AM05 gives Mn2BaAs2 [I4/mmm] a spin contribution to the Mn magnetic moment of 3.06 μB. Experiment gives it an ordered moment of 3.88 μB (tetragonal ThCr2Si2-type, for Mn, 10 K, neutron powder diffraction). PBE gives CuP2 [P21/c] a length of lattice vector a of 5.811 Å, a lattice constant b of 4.833 Å, a unit-cell parameter c of 7.553 Å and a unit-cell angle β of 112.55 °. Measurements on it find a = 5.8, b = 4.806, c = 7.526 Å (X-ray diffraction, on the paper's own axes). r2SCAN+rVV10 predicts that CaIrO3 [Cmcm] has a volume per atom of 11 Å³ per atom. In the lab, it shows a volume of 11.31 Å³/atom (205 K, diffraction). r2SCANh predicts that MnPS3 [C2/m] has a length of lattice vector a of 6.075 Å, a lattice constant b of 10.525 Å, a unit-cell parameter c of 7.043 Å and a unit-cell angle β of 106.45 °. As measured, it has a = 6.077, b = 10.524, c = 6.796 Å (on the paper's own axes). RPBE gives KF [Fm-3m] an E_f of -2.6 eV atom⁻¹. In experiments on it, the formation enthalpy is -568.7 kJ/mol (298 K, thermochemical table). PBE predicts that tetragonal BaTiO3 [P4mm] has a theoretical energy gap of 1.8 eV. Experiment gives BaTiO3 (P4mm) a band gap of 3.3 eV (perovskite, approximate). r2SCAN gives rhombohedral B4C [R-3m] a volume per atom of 7 Å³ per atom. r2SCAN with independent particles and HSE06's gap, at long wavelengths predicts that perovskite ScSmO3 (at the r2SCAN geometry) has a refractive index n of 2.02 and an optical anisotropy Δn of 0.0497. Experimentally, ScSmO3 (Pnma) has a refractive index of 2.07 (film, ellipsometry at 400 nm). r2SCAN+rVV10 with independent particles and HSE06's gap predicts that monoclinic GaTe [C2/m] (geometry optimized at the r²SCAN+rVV10 level) (remark: at long wavelengths) has a refractive index n of 2.99 and an optical anisotropy Δn of 0.0734. PBE gives Ga3Sc5 [P63/mcm] a unit-cell parameter c of 5.949 Å. In experiments on it, a = 8.067, c = 6.036 Å (Si3Mn5 type). r2SCAN gives Na3Sn2ClF6 [R-3c] an atomization energy per atom of 3.92 eV atom⁻¹. r2SCAN+D4 gives NiLaO2 [P4/mmm] a length of lattice vector a of 3.947 Å and a unit-cell parameter c of 3.346 Å. When NiLaO2 (P4/mmm) is measured, a = 3.958, c = 3.363 Å (infinite-layer tetragonal, 300 K, powder XRD).